C$_{18}$H$_{16}$O$_4$S$_2$ (P2$_1$/c, No. 14), at 2 GPa | HSE06+D3 | calculated direct band gap: 3.468 eV | reciprocal of the direction-averaged inverse hole effective mass: 2.653 m_0
PbMgSn2SeS3 (Cm) | DFT-LDA | calculated direct band gap: 0.753 eV
Sc2 Se2 Te1 (Immm, No. 71), +1% biaxial strain in the (001) plane | hybrid DFT (HSE06) | calculated direct band gap: 2.099 eV | reciprocal of the direction-averaged inverse hole effective mass: 0.257 m_0 | strain energy per atom: 2.015 meV per atom | average in-plane stress (tensile positive): 1.182 GPa
ordered Cd$_{0.25}$Zn$_{0.75}$O (P$\bar{4}$m2, No. 115) | hybrid DFT (HSE06) | calculated direct band gap: 1.817 eV | reciprocal of the direction-averaged inverse hole effective mass: 0.588 m_0; vs experiment: Cd0.25Zn0.75O (alloy, P63mc): band gap = 2.46 eV (film, near-band-edge luminescence)
SnZnSe2, sheet, +3.6% biaxial strain in its plane | DFT-LDA | calculated direct band gap: 1.157 eV
chalcopyrite AgGaS$_2$, +1.2% biaxial strain in the (100) plane | hybrid DFT (HSE06) | calculated direct band gap: 2.242 eV | reciprocal of the direction-averaged inverse hole effective mass: 0.555 m_0 | median optical excitation energy: 6.948 eV; vs experiment: unstrained AgGaS2 (chalcopyrite, I-42d): band gap = 2.7 eV (298 K)
Pb1 Sn3 Te4 (Pm$\bar{3}$m, No. 221) | M08-HX | calculated direct band gap: 2.732 eV
Ca2 N3 Nb1 (C2/c, No. 15), on the lattice of Sr2NbN3 | hybrid DFT (HSE06) | calculated direct band gap: 3.329 eV
CH$_3$N$_3$O$_2$S (P$\bar{1}$, No. 2), at 1 GPa | HSE06+D3(BJ) | calculated direct band gap: 5.825 eV
ordered Sc$_{0.5}$Ga$_{0.5}$N (P$\bar{3}$m1, No. 164), on the lattice of InGaN2 | M05 | calculated direct band gap: 2.727 eV | median optical excitation energy: 7.275 eV
Ba2CoNbO6 (Fm-3m), on the lattice of Sr2CoNbO6 | hybrid DFT (HSE06) (remark: doubtful: two programs disagree under PBEsol) | calculated direct band gap: 3.702 eV
Sn2N2BrI (Pmm2) | B1WC | calculated direct band gap: 1.714 eV
B1 CaO | hybrid DFT (HSE06) | calculated direct band gap: 5.734 eV; vs experiment: smallest direct gap = 6.88 eV (NaCl structure, 2 K, at X)
S1 Se5 Sn2 Zr1 (P3m1, No. 156) | hybrid DFT (HSE06) | calculated direct band gap: 1.600 eV
Ga4 In4 Se7 Te1 (P3m1, No. 156) | vdW-DF-cx | calculated direct band gap: 0.180 eV
Ag3POSe3 (Cm) | hybrid DFT (HSE06) | calculated direct band gap: 1.850 eV